## matlockite-type BaFBr (P4/nmm)
PET-OMat-S (machine-learned potential) results
volume: 26.5 Å³ per atom
experimental value: volume = 25.20 Å³/atom (diffraction)